When rhombohedral ZnIn₄Sb₄S (space group #160) is calculated with HSE, the average volume per atom is 32 Å³/atom. When Tl2SBr5Cl (space group I4mm) is calculated with HSE, the average volume per atom is 31 Å³/atom. When hexagonal Y₂Cu₂GeSn (space group #187) is calculated with DFT-LDA, the average volume per atom is 19 Å³/atom. We ran HSE on orthorhombic CdZn₃Se₃Te (space group #25) (-1.2% axial strain in the [010] direction) and found that its average volume per atom is 26 Å³/atom. We ran PBEsol+D3 on orthorhombic SbNS₂Cl₆ (space group #71) and found that its average volume per atom is 24 Å³/atom. When it is measured, the volume is 26.22 Å³/atom (diffraction). We ran r²SCAN on In2TeS (space group Pmn21) (+2% uniaxial strain along [001]) and found that its average volume per atom is 30 Å³/atom. When tetragonal SrZrSb (space group #139) is calculated with HSE, the average volume per atom is 30 Å³/atom. We ran r²SCAN on cubic KNa₃TiS₄ (space group #215) and found that its average volume per atom is 32 Å³/atom. We ran r²SCAN+rVV10 on triclinic LiCuGa₂Se₃S (space group #1) and found that its average volume per atom is 21 Å³/atom. We ran rVV10 on As3PSe6 (space group Pm) and found that its average volume per atom is 24 Å³/atom. We ran MACE-MPA-0 (machine-learned potential) on tetragonal Mg₂Zr₂Cd (space group #139) and found that its average volume per atom is 22 Å³/atom. When K2NbO3F (space group I4mm) is calculated with r²SCAN, the average volume per atom is 15 Å³/atom.